Simulation summary

HSE06 predicts that TbScO3 [Pnma] (remark: 4f levels left out) has a calculated least direct gap of 6.34 eV. Measurements on TbScO3 (Pnma) find a band gap of 5.61 eV (film, ellipsometry). HSE06 gives Ag2Ga2TeS3 [C2] a calculated band gap of 1.91 eV. PBEsol gives the (11-23) surface of Ta2V3Mn [R-3m] (no spin) a surface energy of 3.34 J/m². r2SCAN predicts that intermetallic Sc6Rh2Al [Immm] has a volume of 20.7 Å³ per atom. r2SCAN predicts that intermetallic Nb2Tc [I4/mmm] has a density of 9.41 g/cm³, an energy above competing phases of -11 meV/atom, a cohesive energy of 6.69 eV/atom and a states at Fermi level of 0.41 per eV per atom. the study of adsorption in HSE06 (starting from r²SCAN+rVV10's structures) predicts that the (001) surface of Ba3In2O6 (barium indium oxide) [I4/mmm] has an adsorption energy of CO by HSE06 of -0.59 eV. r2SCAN gives N_i in low tridymite (silica) [Cc] (remark: with one O atom pushed out of its site, with the framework broken) a binding energy of one added N atom of -4.18 eV. r2SCAN gives intermetallic Li3Pd [Fm-3m] a net moment of 0.00 μB per atom. r2SCAN gives the (010) surface of Mg4ZrTi5O16 (magnesium zirconium titanium oxide) [Cm] a surface energy of 1.33 J/m². r2SCAN gives Sr3Ga5 [P63/mmc] a net moment of 0.00 μB per atom. PBEsol gives intermetallic URuGa [P-62m] a bulk modulus of 154 GPa. r2SCAN predicts that the (21-30) surface of SrIn2P2 [P63/mmc] has a surface energy of 0.80 J/m². r2SCAN predicts that YRh3As2 (yttrium rhodium arsenide) [C2/m] has a shear modulus of 68 GPa and a Young's modulus of 181 GPa. r2SCAN predicts that the dilute limit of N doping in TaV2C (tantalum vanadium carbide) [Cmcm] has a heat of solution of N on C's site of -2.15 eV, a heat of solution of N on C's site at saturation of 1.03 eV and a change of volume by one atom of N on C's site of -1.1 Å³. r2SCAN predicts that NiAs-type platinum monobismuthide has a shear modulus of 32 GPa and a Young's modulus of 88 GPa. r²SCAN+rVV10 predicts that the (11-20) surface of AuAlS2 (gold aluminum sulfide) [P63/mmc] has a surface energy of 0.69 J/m². r2SCAN gives aluminum telluride (Al2Te3) [Cc] a net moment of 0.00 μB per atom. the study of a defect (r²SCAN, against HSE06's band edges, with one trapped carrier's self-interaction removed) gives Na_i in wolframite-type gallium tantalate [P2/c] a defect's formation energy in mid-gap, under the growth that favours it of 2.14 eV and an interstitial's formation energy in mid-gap, from its element of 0.18 eV. r2SCAN gives MnAgSn [F-43m] an energy of formation of 0.05 eV per atom. r2SCAN gives the (110) surface of ThTa2O7 [Cmcm] a surface energy of 0.76 J/m². r2SCAN gives magnesite (magnesium carbonate) [R-3c] an electronic permittivity by r2SCAN of 2.67. r2SCAN gives intermetallic YZr2Ga [P4/mmm] a density of 6.40 g/cm³, an energy above competing phases of 183 meV/atom, a cohesive energy of 4.81 eV/atom and a states at Fermi level of 0.87 per eV per atom. r2SCAN gives Ag24NiP23S24 [Cm] an energy of formation of -0.15 eV per atom. r2SCAN predicts that Zr10Hg3Sb3 [P-62m] has a volume of 22.4 Å³ per atom. r2SCAN predicts that intermetallic La2Pd5Zn5 [Pmmm] has a bulk modulus of 109 GPa. r2SCAN gives Ho2Mo2C3 (holmium molybdenum carbide) [C2/m] an energy of formation of -0.48 eV per atom. r2SCAN gives ordered Mg0.25Cd0.75S [P-4m2] a net moment of 0.00 μB per atom. r²SCAN for the defects, against the other code's G0W0 band edges predicts that ordered Cd0.2Zn0.8Te [I-4] has a p-type doping limit above G0W0's valence-band top of 0.06 eV and a n-type doping limit below G0W0's conduction-band bottom of -0.14 eV. r2SCAN gives the dilute limit of Fe doping in MgZr5N6 (magnesium zirconium nitride) [C2/m] a heat of solution of Fe of 0.75 eV, a heat of solution of Fe at saturation of 0.75 eV and a change of volume by one atom of Fe of -3.3 Å³. HSE06 gives NaTmS2 (sodium thulium sulfide) [R-3m] (remark: 4f levels left out) a calculated least direct gap of 4.23 eV and a calculated band gap with spin-orbit coupling of 3.17 eV. r²SCAN+rVV10 predicts that a neutral Te vacancy in BiSbTe3 [P2/m] (Te-rich) has a defect formation energy of 1.65 eV. r2SCAN predicts that a neutral N vacancy in Ta2N [P4/nmm] (N-rich) has a defect formation energy of 2.62 eV.